Simulation summary

1. cubic ZrRuNiMg (F-43m, cubic), constrained to the ZrRuNiIn lattice: r²SCAN (remark: doubtful) highest spin moment of any atom 0.000 μB, direction-averaged Drude plasma frequency 2.372 eV
2. tetragonal AgCu5 (P4/mmm, tetragonal), at 10 GPa: r²SCAN (remark: without LO-TO splitting) highest Γ-point phonon frequency 278 cm⁻¹
3. rhombohedral MgHg2ZnSe4 (R3m, rhombohedral), uniaxially strained by +2.4% along [0001], zero transverse strain: r²SCAN lowest q = 0 optical phonon frequency ν_opt (minus sign if imaginary) 20.84 cm⁻¹
4. MoNi3 (R-3m): PBEsol magnetic moment 0.23 μB/atom
5. rhombohedral Cd4Zn4S5Se3 (R3m, rhombohedral): r²SCAN CBM effective mass 0.15 mₑ
6. orthorhombic PtRh2Ga (Cmmm, orthorhombic): r2SCAN+SOC density of states N(E) averaged over approximately E_F ± 0.2 eV 0.737 states/eV per atom, mean magnitude of the group velocity on the Fermi surface 4.644 10⁵ m/s
7. orthorhombic B2S3 (Cmc21, orthorhombic), [100] axis strained uniaxially by +1%: r2SCAN+D3(BJ) atomic volume 14.2 Å³ per atom; vs observed: unstrained B2S3 (P21/c): volume = 20.04 Å³/atom (diffraction)
8. monoclinic La4Ti4SiGeO18 (Cm, monoclinic): MACE-MPA-0 (machine-learned potential) formation energy per atom -3.28 eV atom⁻¹